Simulation summary

Task: estimate the DFT-PBEsol result for Ti2TaW6 (space group C2/m) (remark: without LO-TO splitting).
Answer: top optical phonon 291 cm-1

Task: estimate the PBEsol+DMFT result for monoclinic N6 Nb3 Ta5 (space group C2/m).
Answer: calculated band gap 0.00 eV

Q: What does DFT-HSE06 give for PbSnO3 (space group C2/m) (+0.75% biaxial strain in the (001) plane) (remark: doubtful: the k-points may have missed a band edge, or a crossing of bands)?
A: The calculated band gap is 3.06 eV.
When unstrained PbSnO3 (Fd-3m) is measured, the band gap is 2.8 eV (powder, UV-vis diffuse reflectance).

Q: What does DFT (LDA) give for L10 FePt (space group P4/mmm) (+3% shear strain between [110] and [001])?
A: The density of states within about 0.2 eV of the Fermi level is 0.769 states/eV per atom, the mean Fermi velocity is 4.354 10⁵ m/s, the spin polarisation near the Fermi level is -13.78 %, the largest spin moment on one atom is 2.694 μB, the energy relative to the unstrained cell is 5.336 meV/atom and the shear stress is 4.304 GPa.
When FePt (P4/mmm) is measured, the ordered moment is 2.8 μB (for Fe, by neutron diffraction, on a bulk sample).

Task: estimate the DFT-PBEsol result for HfV2C2 (space group P3m1) (on the lattice of HfTi2C2).
Answer: density of states within about 0.2 eV of the Fermi level 0.795 states/eV per atom, spin polarisation near the Fermi level 1.98 % and largest spin moment on one atom 0.746 μB

Q: What does DFT-PBEsol give for monoclinic Mo1 P2 (space group C2/m) (+1.2% uniaxial strain along [001])?
A: The volume is 14.4 Å³/atom.

Q: What does OFR2 give for trigonal Au1 Sb2 Te4 (space group P3m1) (remark: doubtful: it includes the strain energy of another functional's geometry)?
A: The energy of formation is 0.07 eV/atom.

Q: What does BEEF-vdW give for cubic Al1 Cu1 Ir1 Nb1 (space group F-43m)?
A: The volume is 15.0 Å³/atom.

Task: estimate the HSEsol result for triclinic C14H14N4O4 (space group P-1) (at 0.5 GPa).
Answer: calculated band gap 3.10 eV

Task: estimate the DFT-HSE06 result for monoclinic Bi2 O2 Se3 Sr2 (space group C2/m).
Answer: lattice constant a 13.59 Å, lattice constant b 4.094 Å, lattice constant c 9.621 Å, density 6.414 g/cm³, mean distance to the nearest neighbour 2.444 Å and β of the conventional cell 123.5 °

Task: estimate the DFT (LDA) result for tetragonal Al1 Fe1 Ni5 (space group P4/mmm) (remark: not the ground state).
Answer: density of states within about 0.4 eV of the Fermi level 1.187 states/eV per atom and largest spin moment on one atom 2.617 μB

Q: What does DFT-PBEsol give for monoclinic O3 Ru1 Sr1 (space group P2_1/m)?
A: The energy of formation is -1.84 eV/atom.

Q: What does DFT (LDA) give for CsBiSSe (space group R3m) (+0.8% biaxial strain in the (0001) plane)?
A: The volume is 30.7 Å³/atom.

Task: estimate the DFT-PBEsol result for orthorhombic Hg1 Pb1 Sn2 Te4 (space group Cmmm).
Answer: volume 30.6 Å³/atom

Q: What does DFT (LDA) give for trigonal Cd1 Mg1 S2 (space group P3m1) (+2% biaxial strain in the (10-10) plane, other dimensions held)?
A: The calculated band gap is 1.70 eV.

Q: What does PBEsol+SOC give for hexagonal Cu1 Fe1 O2 (space group P6_3/mmc) (spins up-down-up-down)?
A: The net moment is 0.00 μB/atom.
Experiment gives Cu1 Fe1 O2 (delafossite, rhombohedral, R-3m) a saturation moment per atom of 1.25 μB (powder, in a saturating field, 8 K, pulsed-field magnetization).

Task: estimate the DFT-PBEsol result for monoclinic As2 Ga1 In3 N2 (space group Cm).
Answer: calculated band gap 0.00 eV

Q: What does r2SCAN+SOC give for tetragonal Ca1 Ga3 Li1 (space group I-4m2) (on the lattice of CaZnGa3)?
A: The calculated band gap is 0.00 eV.

Q: What does DD-PBE0 give for trigonal Ge1 La1 Nb1 O6 (space group P-31c)?
A: The calculated band gap is 5.37 eV.

Q: What does PBEsol+SOC give for rhombohedral Ba2 Bi1 O6 Os1 (space group R-3)?
A: The net moment is 0.26 μB/atom.

Q: What does B3LYP give for Sb7PS12 (space group Pm)?
A: The calculated smallest direct gap is 2.101 eV.

Task: estimate the DFT-r2SCAN result for Ag2HgSnS2Se2 (space group Cm) (remark: doubtful).
Answer: extinction coefficient at 589 nm 0.821

Q: What does r2SCAN+rVV10 give for trigonal Co1 H6 K2 Mg1 (space group P-3m1)?
A: The volume is 13.6 Å³/atom.

Task: estimate the DFT-HSE06 result for hexagonal Ga2 La1 (space group P6/mmm).
Answer: density of states within about 0.2 eV of the Fermi level 0.397 states/eV per atom and mean Fermi velocity 6.262 10⁵ m/s